crystal, space group, system, experiment, method, remark, result
Al3NiPtIr, No. 99, -, -, MACE-MPA-0 (machine-learned potential), -, elastic stiffness coefficient c44 98.71 GPa
inverse perovskite SnCa3O, -, ε_biax = -0.75% in the (001) plane, -, PBEsol, -, minimum optical phonon frequency ω_min at the Γ point (imaginary modes negative) 113.7 cm^-1
MnC2O6, P21/c, -, -, LDA, -, net magnetization 0.33 μB per atom
ZrTiSr2O6, No. 123, -, -, HSE06, -, theoretical minimum vertical band gap 3.664 eV
Zr3HfS8, No. 166, at 7.5 GPa, -, PBE, -, volume 19.1 Å^3/atom
Cr4CdO9, No. 85, -, -, PBE+U, -, highest spin moment of any atom 2.290 μB
Ag6SbBi, No. 187, cell parameters taken from Na6SbBi, -, LDA, -, theoretical energy gap 0.00 eV
B2NSb, No. 156, -, -, r2SCAN, -, DOS near EF (about ±0.2 eV) 0.222 states/eV per atom
ZrSn2GeS4Se4, No. 5, -, -, PBEsol, -, volume 28.2 Å^3/atom
Ga4P3As, No. 38, +2.25% axial strain in the [100] direction, "GaP0.75As0.25 (alloy, F-43m): band gap 2.12 eV (300 K, indirect, single-crystal epitaxial film, optical measurement)", PBEsol, -, theoretical energy gap 1.10 eV
Pd4ZrSc, No. 216, -, -, PBE, -, DOS near EF (about ±0.2 eV) 0.873 states/eV per atom
NbTiPb2O6, No. 123, -, -, r2SCAN, doubtful: it includes the strain energy of another functional's geometry, ΔHf -2.38 eV per atom
Pd2PtCoSi4, No. 6, -, -, LAK, -, volume 14.4 Å^3/atom
GeSnC2, No. 160, -, -, MACE-MPA-0 (machine-learned potential), -, ΔHf 0.67 eV per atom
MnYNaO4, No. 57, -, -, PBE+U, -, net magnetization 0.43 μB per atom
B3 zinc oxide, -, "+3% (111) biaxial strain, out-of-plane dimension fixed", -, rigid-ion Morse (force field), -, minimum optical phonon frequency ω_min at the Γ point (imaginary modes negative) 397.6 cm^-1
SnCe3, No. 221, -, a = 4.927 Å (diffraction), PBE, -, ρ_calc 8.093 g/cm³; mean nearest-neighbor separation 3.394 Å; unit-cell edge length a 4.800 Å; ⟨d⟩ from the Ce site to its 12 NNs 3.394 Å
As (arsenic), No. 64, -, As (R-3m): Young's modulus 39 GPa, PBE+D3(BJ), -, DOS near EF (about ±0.2 eV) 0.085 states/eV per atom; polycrystalline shear modulus in the Voigt-Reuss-Hill approximation 21.25 GPa; E_VRH 53.68 GPa; ν_VRH 0.263
Co4GeSi, No. 187, -, -, PET-OMat-S (machine-learned potential), -, volume 11.1 Å^3/atom
Sn2GeSiO8, No. 47, "[100] axis strained by +1.6%, remaining dimensions unchanged", -, rigid-ion Morse (force field), -, strain energy Es 3.721 meV/atom; longitudinal stress in uniaxial tension (+) or compression (−) 7.004 GPa
GaGe2SbTe5, No. 156, ε_biax = -1.5% in the (0001) plane, -, PBE, -, DOS near EF (about ±0.2 eV) 0.345 states/eV per atom
Ga4PSb3, No. 25, -, -, PBEsol, -, ρ_calc 5.349 g/cm³; mean nearest-neighbor separation 2.505 Å; unit-cell edge length a 4.201 Å; b-axis lattice constant 8.413 Å; c lattice constant 5.930 Å; ⟨d⟩ from the Ga site to its 4 NNs 2.576 Å
cubic perovskite BTO, -, "-3% (111) biaxial strain, out-of-plane dimension fixed", -, rigid-ion Morse (force field), -, strain energy Es 32.48 meV/atom; average in-plane stress (tensile positive) -14.56 GPa
CO2 (carbon dioxide), No. 180, -, -, HSE06+D3(BJ)-ATM, -, theoretical energy gap 8.58 eV